{"formula": "Cs2Cu2Cd2Se3S", "sg": "Cm", "case": "uniaxially strained by +0.75% along [100]", "xc": "DFT-HSE06", "calculated direct gap Eg,dir [eV]": 3.176, "harmonic mean of the directional hole effective masses [m₀]": 1.050, "energy difference ΔE with respect to the unstrained lattice [meV atom⁻¹]": 0.117, "uniaxial stress (+ tensile, − compressive) [GPa]": 0.160}
{"formula": "C4H16Cl6N2Pt", "sg": "Immm", "case": "-2.4% uniaxial strain along [100]", "xc": "GW (G0W0@r2SCAN)", "calculated direct gap Eg,dir [eV]": 4.971}
{"formula": "MgHg3Te4", "sg": "P-4m2", "xc": "DFT-r2SCAN", "calculated direct gap Eg,dir [eV]": 0.218}
{"formula": "Ag3GeF7", "sg": "R3m", "xc": "RS-DDH", "calculated direct gap Eg,dir [eV]": 3.667}
{"formula": "WSSe", "sg": "P-6m2", "case": "(0001) biaxial strain, ε = -0.5%", "xc": "DFT (LDA)", "calculated direct gap Eg,dir [eV]": 0.955, "lab value": "WSSe (alloy, P63/mmc): optical gap = 1.77 eV (1 layer, micro-photoluminescence peak)"}
{"formula": "MgHg4S5", "sg": "P3m1", "case": "P3m1 ordered phase, 10% dissimilar pairs", "xc": "DFT-r2SCAN", "calculated direct gap Eg,dir [eV]": 0.153}
{"formula": "AlB4N5", "sg": "I-4m2", "case": "(100) biaxial strain, ε = -0.5%", "xc": "DFT-HSE06", "calculated direct gap Eg,dir [eV]": 5.031, "energy difference ΔE with respect to the unstrained lattice [meV atom⁻¹]": 1.041, "half-trace of the in-plane stress tensor (compression negative) [GPa]": -4.699}
{"formula": "ZrPt2Se5Te", "sg": "Cm", "xc": "LAK", "calculated direct gap Eg,dir [eV]": 0.736}
{"formula": "KAsSeTe", "sg": "R3m", "xc": "DFT-HSE06", "calculated direct gap Eg,dir [eV]": 1.834}
{"formula": "ZrTiSe2H2Br2", "sg": "R3m", "case": "(0001) biaxial strain, ε = -1.5%", "xc": "GW (G0W0@r2SCAN)", "calculated direct gap Eg,dir [eV]": 2.614}
{"formula": "B6NP4As", "sg": "P3m1", "case": "at 10 GPa", "xc": "r2SCAN0", "calculated direct gap Eg,dir [eV]": 2.006}
{"formula": "Sn3S2Se4", "sg": "P-3m1", "case": "P-3m1 ordered phase, 17% dissimilar pairs", "xc": "HSEsol", "calculated direct gap Eg,dir [eV]": 1.706}
{"formula": "Lu2Cu2SrPbS6", "sg": "Amm2", "xc": "r2SCAN+SOC", "calculated direct gap Eg,dir [eV]": 1.898}
{"formula": "LiSnNO", "sg": "Pmmn", "case": "using the LiTiNO cell parameters", "xc": "DFT-PBEsol", "calculated direct gap Eg,dir [eV]": 2.177}
{"formula": "C14H6Br2O2", "sg": "P-1", "case": "at a pressure of 8 GPa", "xc": "r2SCANh", "calculated direct gap Eg,dir [eV]": 1.554}
{"formula": "CuAg3Zn2Si2S8", "sg": "P1", "case": "uniaxially strained by -2% along [010]", "xc": "B1WC", "calculated direct gap Eg,dir [eV]": 2.444}